We ran GGA-PBE on MnRu (space group #194) and found that its largest atom-resolved magnetic moment is 2.48 μ_B, its spontaneous magnetization is 0.00 T, its modulus of the electron spin polarization P(E_F) is 0.0 % and its energy advantage of parallel spin alignment over the best alternative arrangement is -133 meV per magnetic atom. We ran PBEsol, at 300 K with vibrations on cinnabar-type mercury telluride and found that its mean atomic volume at T = 300 K from the PBEsol functional with lattice vibrations is 30.49 Å^3/atom. Measurements on HgTe (F-43m) find a volume of 34.01 Å³/atom (diffraction). When YInTe₂ (space group #166) is calculated with HSE, the formation enthalpy is -1.15 eV/atom. We ran GGA-PBE on CaF2 (space group P63/mmc) and found that its density ρ is 3.34 g cm⁻³ and its cohesive energy E_c is 5.12 eV/atom. Measurements on CaF2 (Fm-3m) find a density of 3.18 g/cm³ (natural) and a cohesive energy of 5.35 eV per atom. We ran r²SCAN on lithium scandium bromide (space group #12) and found that its shear modulus is 12 GPa and its Young's modulus (Y) is 29 GPa. When TiOsSi (space group #62) (without spin polarization) is calculated with r²SCAN, the computed bandgap energy is 0.00 eV. We ran r2SCAN+rVV10 on potassium dihydrogen phosphate (space group #108) and found that its total magnetic moment per atom is 0.00 μB per atom. When Gd3SnB (space group Pm-3m) is calculated with r²SCAN, the shear modulus is 46 GPa and the Young's modulus (Y) is 111 GPa. We ran r²SCAN on Rh₂InPb₂ (space group #194) and found that its total magnetic moment per atom is 0.00 μB per atom. When SrMg₂As₂ (space group #164) is calculated with HSE06's gap, shifted by Allen-Heine-Cardona theory (PBEsol) and a learned potential's expansion (of a structure that only it relaxed), the computed band gap at 300 K is 1.86 eV. We ran r²SCAN on Sr₂FeTiO₆ (space group #166) and found that its total magnetic moment per atom is 0.40 μB per atom. We ran r2SCAN+U on cubic elpasolite Rb₂KVF₆ and found that its density ρ is 3.56 g cm⁻³ and its formation energy with respect to competing phases is -15 meV per atom. Measurements on Rb2KVF6 (Fm-3m) find a density of 3.59 g/cm³ (elpasolite, powder). We ran HSE on KTaS₃ (space group #9) and found that its computed bandgap energy is 1.78 eV. When SrCaSi₂P₄ (space group #82) is calculated with r2SCAN+rVV10, the K_0 is 63 GPa. We ran r²SCAN on CsBa₂ZrS₄F (space group #140) and found that its computed bandgap energy is 2.61 eV. When CaCo2B2 (space group I4/mmm) is calculated with r²SCAN, the formation enthalpy is -0.35 eV/atom. When BaAlBO₄ (space group #161) is calculated with r²SCAN, the density ρ is 4.20 g cm⁻³, the formation energy with respect to competing phases is 24 meV per atom and the cohesive energy E_c is 6.40 eV/atom. When wurtzite cobalt(II) oxide (space group #186) is calculated with r2SCAN+rVV10, the computed bandgap energy is 0.47 eV. When cesium zirconate (space group #63) is calculated with r2SCAN+rVV10, the shear modulus is 22 GPa and the Young's modulus (Y) is 58 GPa. When CaLa2Te4 (space group R-3m) is calculated with GGA-PBE, the density ρ is 4.95 g cm⁻³, the formation energy with respect to competing phases is 89 meV per atom and the cohesive energy E_c is 4.40 eV/atom. We ran r2SCAN+rVV10 on NaMo₂O₄ (space group #2) and found that its density ρ is 5.49 g cm⁻³, its formation energy with respect to competing phases is 37 meV per atom and its cohesive energy E_c is 5.55 eV/atom. We ran r²SCAN on Sr₂GeTcO₆ (space group #123) and found that its mean atomic volume is 11.8 Å^3/atom. We ran r²SCAN on monoclinic sodium azide and found that its total magnetic moment per atom is 0.00 μB per atom. We ran r²SCAN on Cs3AcF6 (space group R3) and found that its total magnetic moment per atom is 0.00 μB per atom. We ran r²SCAN on KCa₂CuO₂Cl₃ (space group #38) and found that its computed min. direct gap is 1.16 eV. When Al(OH)F2·H2O (space group C2/m) is calculated with r2SCAN+rVV10, the total magnetic moment per atom is 0.00 μB per atom. We ran r²SCAN on GaAl₂BC (space group #194) and found that its formation enthalpy is 0.03 eV/atom. When CoNi₂Al₄ (space group #123) is calculated with r²SCAN, the mean atomic volume is 13.1 Å^3/atom. We ran r2SCAN+rVV10 on neptunium diselenide (space group #63) and found that its formation enthalpy is -1.64 eV/atom. When Ba3BiCrO3 (space group P63/m) is calculated with r²SCAN, the formation enthalpy is -2.31 eV/atom. When Na₂Be₂AsP (space group #99) is calculated with r²SCAN, the formation enthalpy is -0.53 eV/atom. We ran r2SCAN+rVV10 on AgZn₂InTe₄ (space group #121) and found that its total magnetic moment per atom is 0.00 μB per atom.